Simulation summary

Q: What does DFT-PBE give for a N_O center (next to 2 Nb) in tetragonal NbRuBa2O6 (space group P4/mmm) (16.7% N substitution)?
A: The lattice parameter a is 4.108 Å, the c lattice constant is 8.137 Å, the average bond length at the dopant site (2 nearest neighbors) is 2.072 Å and the relative change in volume per atom is 0.998 %.

Task: estimate the DFT-PBE result for a vanadium-for-Hf substitution in hexagonal WHfN2 (space group P-6m2) (1 in every 9 substituted).
Answer: DOS near E_F (about ±0.4 eV) 0.243 states/eV per atom

Task: estimate the DFT-PBEsol result for a neutral Al vacancy in Ga3AlO6 (space group R3) (40-atom cell).
Answer: M_tot per cell 3 μB and maximum spin magnetic moment on a single atom 0.335 μB

Task: estimate the SevenNet-l3i5 (machine-learned potential) result for a neutral In-on-Ti antisite in ZrTiInN (space group P-6m2) (32-atom cell, from the pure elements).
Answer: energy of formation 2.9 eV

Task: estimate the DFT-PBE result for the (100) surface plane of orthorhombic NiFeB2 (space group Pmn21) (4.6 Å thick) (remark: doubtful).
Answer: DOS near E_F (about ±0.2 eV) 0.465 states/eV per atom

Q: What does WC give for the (100) surface of HfNi2Si2 (space group I4/mmm) (7.4 Å film)?
A: The work function φ is 4.5 eV.

Task: estimate the DFT-PBE result for the (010) surface of BaSrZn2O2S2 (space group Amm2) (7.7 Å film).
Answer: VBM depth below vacuum 4.2 eV

Q: What does DFT-r2SCAN give for a V_C[0] center in rhombohedral TiC (space group R-3m) (32-atom supercell at +3% (111) epitaxial strain)?
A: The DOS near E_F (about ±0.4 eV) is 0.216 states/eV per atom.

Q: What does DFT-PBE give for the (110) surface plane of tetra-auricupride (CuAu) (8.0 Å thick) (remark: doubtful: it includes the strain energy of another functional's geometry)?
A: The surface formation energy is 1.3 J/m^2.

Q: What does DFT-HSE06 give for hexagonal BN (space group P-6m2) (remark: doubtful: the step to a band edge, which was taken from another method's bands, may not hold here)?
A: The theoretical energy gap is 5.7 eV.
In experiments on it, the optical gap is 6.04 eV (deep-UV cryogenic micro-photoluminescence of the exciton).

Q: What does DFT-PBE give for the (10-10) surface plane of wurtzite AlAs (17.4 Å thick)?
A: The theoretical energy gap is 1.6 eV.
Experiment gives bulk AlAs (F-43m) a band gap of 2.16 eV (approximate).

Task: estimate the DFT-PBE result for the (11-20) surface plane of silver subfluoride (Ag2F) (space group P-3m1) (4.6 Å thick).
Answer: mean nearest-neighbour distance 2.440 Å, height difference between the highest and lowest nuclei in the film 3.169 Å and separation of the closest pair of atoms 2.389 Å

Task: estimate the DFT-PBEsol result for a Bi_Se center (site 4 of 5) in a sheet of Sn3SSe5 (1 in every 15 substituted) (remark: doubtful: the moment doesn't fit the electron count, so bands are partly filled on this k-mesh).
Answer: M_tot per cell 0.778 μB and maximum spin magnetic moment on a single atom 0.115 μB

Task: estimate the DFT-PBEsol result for the (110) surface plane of cubic RbCl (space group Pm-3m) (8.2 Å thick).
Answer: surface formation energy 0.2 J/m^2

Q: What does HSE03 give for diamond-cubic Ge (remark: doubtful: the result may owe much to the strain of another method's geometry)?
A: The theoretical energy gap is 0.2 eV.

Q: What does RPBE give for tetragonal NiCo4Hf5 (space group P4/mmm) (remark: doubtful: it includes the strain energy of another functional's geometry)?
A: The E_form is -0.3 eV atom⁻¹.

Q: What does DFT (LDA) give for a V_Si[0] center (site 5 of 8) in trigonal GeSi2 (space group P3m1) (48 atoms per supercell)?
A: The mean outward relaxation of the nearest neighbours around the defect is -0.527 Å and the maximum atomic displacement in the host lattice is 1.756 Å.

Task: estimate the rev-vdW-DF2 result for a neutral H interstitial in TaMoSe2Te2 (space group P3m1) (24-atom cell).
Answer: DOS near E_F (about ±0.4 eV) 0.314 states/eV per atom

Q: What does MACE-MPA-0 (machine-learned potential) give for a B_Ge center (site 1 of 3) in monoclinic ordered Ge1.5Si1.5N4 (space group Cc) (1 in every 6 substituted)?
A: The energy of substitution is -0.5 eV.

Task: estimate the vdW-DF-cx result for cubic Ag3CuBr4 (space group P-43m).
Answer: conduction-band effective mass 0.19 m_e

Q: What does DFT-PBE give for the (100) surface plane of ε-SnAg3 (space group Pmmn) (9.8 Å thick)?
A: The DOS near E_F (about ±0.2 eV) is 0.279 states/eV per atom.

Q: What does DFT-PBEsol give for a two-dimensional structure of BiSb3Te6?
A: The theoretical largest E_g near the Fermi energy is 0.670 eV and the theoretical highest occupied to lowest unoccupied eigenvalue gap is 0.670 eV.

Q: What does DFT-PBEsol give for the (11-20) surface plane of rhombohedral Al3Ni (space group R-3m) (4.2 Å thick)?
A: The DOS near E_F (about ±0.2 eV) is 0.630 states/eV per atom.

Task: estimate the DFT-PBE result for tetragonal MoMgPbSrO6 (space group I-4).
Answer: average volume per atom 13 A^3/atom

Task: estimate the LAK result for a V_Si[0] center (next to 6 Hf and 2 Si) in C49 HfSi2 (space group Cmcm) (30 atoms per supercell).
Answer: DOS near E_F (about ±0.4 eV) 0.210 states/eV per atom

Task: estimate the DFT-PBEsol result for Ti substituting for In in InRu (space group Pm-3m) (1 in 16) (remark: doubtful).
Answer: DOS near E_F (about ±0.4 eV) 0.872 states/eV per atom

Task: estimate the DFT (LDA) result for a two-dimensional structure of orthorhombic ordered GeS0.5Se0.5 (space group Pmc21) (1L).
Answer: VBM depth below vacuum 4.9 eV
Measurements on GeS0.5Se0.5 (alloy, Pnma) find an ionisation energy of 5.6 eV (XPS).

Q: What does DFT-PBEsol give for a Na_i[0] center in rhombohedral Na2FBr (space group R-3m) (supercell size: 52 atoms, reference: pure elements)?
A: The energy of formation is 1.8 eV.

Q: What does DFT-PBE give for the (11-20) surface plane of NiAs-type VP (12.4 Å thick) (remark: doubtful: it includes the strain energy of another functional's geometry)?
A: The surface formation energy is 1.9 J/m^2.

Q: What does PBE+D3(BJ) give for a S_Se[0] center in orthorhombic ordered GaSe0.25S0.75 (space group Imm2) (supercell size: 32 atoms, reference: pure elements)?
A: The energy of formation is -0.4 eV.

Task: estimate the DFT (LDA) result for the (10-10) surface of C14 HfAl2 (space group P63/mmc) (13.5 Å film) (remark: doubtful: it includes the strain energy of another functional's geometry).
Answer: surface formation energy 1.9 J/m^2

Q: What does DFT (LDA) give for MgZnO2 (space group Cmmm)?
A: The polycrystalline shear modulus in the Voigt-Reuss-Hill approximation is 28.80 GPa and the isotropic Young's modulus in the Voigt–Reuss–Hill (VRH) scheme is 80.44 GPa.